Calculated properties

HSE06 hybrid DFT predicts that Ca2TeSe (space group #166) has an optical permittivity ε_opt of 5.46, a refr. index of 2.34, a n_max − n_min of 0.010, an electronic zero-frequency reflectivity R(0) of 0.160 and an electronic polarizability α_e of 16.4 Å³ per formula unit.

r2SCAN+rVV10 and HSE06 gives KGdS2 (space group #166) an optical permittivity ε_opt of 4.40, an ionic contribution to the dielectric constant of 6.71, a refr. index of 2.10, a n_max − n_min of 0.247, an electronic zero-frequency reflectivity R(0) of 0.125 and an electronic polarizability α_e of 13.2 Å³ per formula unit.

HSE06 hybrid DFT predicts that SrAs2O4 (space group #5) has an optical permittivity ε_opt of 3.07, a refr. index of 1.75, a n_max − n_min of 0.132, an electronic zero-frequency reflectivity R(0) of 0.075 and an electronic polarizability α_e of 12.0 Å³ per formula unit.

r2SCAN and r2SCAN+rVV10 predicts that zirconyl fluoride (space group #29) has an optical permittivity ε_opt of 3.19, an ionic contribution to the dielectric constant of 9.70, a refr. index of 1.79, a n_max − n_min of 0.229, an electronic zero-frequency reflectivity R(0) of 0.079 and an electronic polarizability α_e of 4.93 Å³ per formula unit.

HSE06 hybrid DFT gives Ca(H2PO4)2·H2O (space group #2) an optical permittivity ε_opt of 2.29, a refr. index of 1.51, a n_max − n_min of 0.044, an electronic zero-frequency reflectivity R(0) of 0.042 and an electronic polarizability α_e of 13.2 Å³ per formula unit. Experiment gives it a refractive index of 1.5292.

HSE06 hybrid DFT gives PtSiS (space group #29) an optical permittivity ε_opt of 12.9, a refr. index of 3.58, a n_max − n_min of 0.010, an electronic zero-frequency reflectivity R(0) of 0.318 and an electronic polarizability α_e of 9.34 Å³ per formula unit.

r2SCAN+U+rVV10 and HSE06 predicts that (NH4)2VOF4 (space group #33) has an optical permittivity ε_opt of 2.37, an ionic contribution to the dielectric constant of 5.31, a refr. index of 1.54, a n_max − n_min of 0.030, an electronic zero-frequency reflectivity R(0) of 0.045 and an electronic polarizability α_e of 9.45 Å³ per formula unit.

HSE06 hybrid DFT gives sodium molybdate (space group #227) an optical permittivity ε_opt of 2.75, a refr. index of 1.66, a n_max − n_min of 0.000, an electronic zero-frequency reflectivity R(0) of 0.061 and an electronic polarizability α_e of 8.19 Å³ per formula unit. In the lab, Na2MoO4 (Fd-3m) shows a refractive index of 1.714 (powder, at 589 nm, grain immersion).

HSE06 hybrid DFT predicts that KCeS2 (space group R-3m) has an optical permittivity ε_opt of 4.32, a refr. index of 2.08, a n_max − n_min of 0.252, an electronic zero-frequency reflectivity R(0) of 0.123 and an electronic polarizability α_e of 14.0 Å³ per formula unit.

r2SCAN+U and HSE06 gives CaCoSnO4 (space group #74) an optical permittivity ε_opt of 3.52, an ionic contribution to the dielectric constant of 6.06, a refr. index of 1.88, a n_max − n_min of 0.071, an electronic zero-frequency reflectivity R(0) of 0.093 and an electronic polarizability α_e of 10.1 Å³ per formula unit.

HSE06 hybrid DFT predicts that Cu2Mg7O9 (space group #2) has an optical permittivity ε_opt of 3.49, a refr. index of 1.87, a n_max − n_min of 0.119, an electronic zero-frequency reflectivity R(0) of 0.092 and an electronic polarizability α_e of 18.3 Å³ per formula unit.

HSE06 hybrid DFT gives MnWO3 (space group #148) an optical permittivity ε_opt of 9.12, a refr. index of 3.02, a n_max − n_min of 1.131, an electronic zero-frequency reflectivity R(0) of 0.252 and an electronic polarizability α_e of 10.3 Å³ per formula unit.